Computed values

[DFT (PBEsol)] Ta₂Ni₅ in Ibam, #72: average volume per atom = 12.3 Å^3/atom
[r2SCAN meta-GGA] FeSi-type PdAl: average volume per atom = 14.4 Å^3/atom
[HSE06+D3] P2Se3 in P21/c: average volume per atom = 26.7 Å^3/atom
[HSE06 hybrid DFT] GeSi3 in P-4m2: average volume per atom = 20.7 Å^3/atom
[SevenNet-0 (machine-learned potential)] Ca₄YSe₅ in I4/m, #87: average volume per atom = 26.1 Å^3/atom
[DFT (PBEsol)] Mg₃SeTe₂ in Cm, #8 (remark: doubtful: it relaxed to a cell whose proportions differ from the given one's by over 8%): average volume per atom = 30.8 Å^3/atom
[PET-OMAD-S (machine-learned potential)] ScAl2N3 in Cm: average volume per atom = 11.6 Å^3/atom
[DFT (PBEsol)] CsRbCd₂Sb₂ in C2/m, #12: average volume per atom = 37.8 Å^3/atom
[HISS+SOC] niobium tetratelluride in P4/mcc, #124: average volume per atom = 29.2 Å^3/atom; vs observed: volume 27.67 Å³/atom (diffraction)
[HSE06 hybrid DFT] GaSeTe in P1, #1: average volume per atom = 28.5 Å^3/atom
[DFT (PBEsol)] Ga₄AlP₄As in I-4m2, #119: average volume per atom = 20.7 Å^3/atom
[r2SCAN meta-GGA] CuHfP₂ in P4/nmm, #129: average volume per atom = 14.8 Å^3/atom
[r2SCAN meta-GGA] AuAlSe₂ in I-42d, #122: average volume per atom = 24.2 Å^3/atom
[HSE06 hybrid DFT] HfWPd₂Si₂ in Pmn2₁, #31: average volume per atom = 15.0 Å^3/atom
[r2SCAN meta-GGA] Ru₄CoNi₃ in Imm2, #44: average volume per atom = 12.2 Å^3/atom
[r2SCAN meta-GGA] Ti3AlCu12 in Fmm2: average volume per atom = 12.5 Å^3/atom